Calculated properties

## Fe6Mn (#12)
SevenNet-0 (machine-learned potential) results
volume per atom: 11.2 Å^3/atom

## Mn3Sn (#194)
DFT (PBEsol) results
lattice constant a: 5.367 Å
unit-cell edge length c: 4.248 Å
mass density: 8.884 g/cm³
avg. NN distance rNN: 2.494 Å
shortest interatomic contact: 2.430 Å

## GeSi2N4 (Cc), neutral Ge-on-Si antisite (site 2 of 2), 28-atom cell, from the pure elements
DFT (PBE) results
remark: doubtful: it includes the strain energy of another functional's geometry
E_f: 2.57 eV

## COY2 (#166), (10-10) surface, 6.0 Å thin film
DFT (r2SCAN) results
calculated band gap Eg: 0.00 eV

## 3R-MoSSe (#160), 2D sheet, number of layers: 4
SCAN results
remark: doubtful
WF: 5.98 eV

## Mg3CdZn2O6 (P3m1)
HSE06+D3(BJ)-ATM results
calculated band gap Eg: 3.20 eV

## Ge2MoSi4W2 (#42), (100) surface, 6.9 Å thin film
DFT (r2SCAN) results
density of electronic states g(E) within roughly 0.2 eV on either side of the Fermi level: 0.692 states/eV per atom

## Cd2Hg3ZnSe3Te3 (Cm)
r2SCAN0 results
remark: doubtful: it includes the strain energy of another functional's geometry
mixing enthalpy with respect to Cm Cd5ZnSe3Te3 and Cm Hg5ZnSe3Te3: -2.047 meV atom⁻¹

## ε-InSe (P-6m2), sheet, 1 layer
optB88-vdW results
electron affinity χ: 4.83 eV
observed: InSe (layered, R3m): electron affinity 4.45 eV (few layers)

## orthorhombic SnTi3, (001) surface, 9.5 Å thin film
DFT (PBE) results
specific surface energy: 1.56 J m⁻²

## BaFe2S3 (#63), (110) surface, 20.3 Å thin film
DFT (r2SCAN) results
remark: doubtful
WF: 3.50 eV

## GaSSeTl, 2D sheet
HSE06@PBE results
remark: doubtful
electron affinity χ: 4.66 eV

## CGeSi2 (#160), B_C, site fraction 1/7
SevenNet-l3i5 (machine-learned potential) results
remark: doubtful: it relaxed to a cell whose proportions differ from the given one's by over 8%
substitutional energy: -0.25 eV

## S2V (#166), 2D sheet, number of layers: 2
PBE+D3(BJ) results
avg. NN distance rNN: 2.333 Å
vertical height h between the lowest and highest atoms: 8.809 Å
mean interlayer distance: 5.846 Å

## gray tin (Sn), (111) surface, 15.1 Å thick hydrogen-passivated film
DFT (PBE) results
electron affinity χ: 4.22 eV

## ThCr2Si2-type As2BaRu2 (#139), (101) surface, 4.0 Å thin film
DFT (PBE) results
specific surface energy: 1.17 J m⁻²

## CSi (#194), (10-10) surface, 12.4 Å thin film
DFT (LDA) results
WF: 6.08 eV
observed: CSi (phase not stated): work function 3.5 eV (effective Richardson value, thermionic emission)

## ordered Al0.25Ga0.75As (#221), Cd_Al, site fraction 1/4
DFT (PBEsol) results
density of electronic states g(E) within roughly 0.4 eV on either side of the Fermi level: 0.490 states/eV per atom

## HfO6SnSr2 (#87), (100) surface, 11.5 Å thin film
SevenNet-0+D3(BJ) (machine-learned potential) results
specific surface energy: 1.41 J m⁻²

## SnP3 (R-3m), (10-11) surface, 10.9 Å film
PBE+D3 results
remark: doubtful: it includes the strain energy of another functional's geometry
specific surface energy: 0.60 J m⁻²

## Fe2Ni3 (#166), Mn_Ni (next to 12 Ni), Mn doping level: 8.33%
DFT (PBE) results
lattice constant a: 2.517 Å
unit-cell edge length c: 31.08 Å
doped-site bond distance d_avg, averaged over the 12 nearest neighbours: 2.530 Å
per-atom volume change ΔV/V0: 0.891 %

## Se2SnZn (#160), 2D sheet, number of layers: 2
PBE+D3(BJ) results
cleaving energy: 0.40 J m⁻²

## ZnMgSeTe (P3m1), neutral Te vacancy, 36-atom cell, from the pure elements
DFT (PBE) results
E_f: 2.48 eV

## ordered Mg0.5Zn0.5La2O4 (#65)
revTPSS results
me*: 0.53 mₑ

## CN3Sc4 (#221)
DFT (PBE) results
density of electronic states g(E) within roughly 0.4 eV on either side of the Fermi level: 0.251 states/eV per atom
G_Hill: 133.1 GPa
polycrystalline Young's modulus (Hill): 322.3 GPa
highest Γ-point phonon frequency of the simulation cell: 523.1 cm⁻¹
mixing enthalpy with respect to Fm-3m ScN and Fm-3m ScC: 21.7 meV atom⁻¹
Voigt-Reuss-Hill Poisson ratio ν_VRH: 0.211

## Al2NP (#156), (11-20) surface, 6.9 Å thin film
hybrid DFT (HSE06) results
calculated band gap Eg: 2.42 eV

## AlGa5S3Se3, 2D sheet
PET-OMat-S (machine-learned potential) results
average in-plane Young's modulus Y2D: 68.45 N/m

## AuAl (Pnma), (001) surface, 6.3 Å film
WC results
WF: 4.12 eV

## In3AlP2As2 (Cm), (010) surface, 8.3 Å film
DFT (PBEsol) results
ionization potential (IP): 5.20 eV

## GaSBr (Pmmn)
PBE+D3(BJ) results
lattice constant a: 3.550 Å
lattice parameter b: 5.041 Å
unit-cell edge length c: 7.710 Å

## BiSb3SeTe5 (#8), (010) surface, 8.5 Å thin film
PBE+D3(BJ) results
remark: doubtful: it includes the strain energy of another functional's geometry
specific surface energy: 0.68 J m⁻²

## Al2Au2EuK (#8)
MACE-MPA-0 (machine-learned potential) results
remark: without LO-TO splitting
highest optical phonon frequency at Γ: 241 cm⁻¹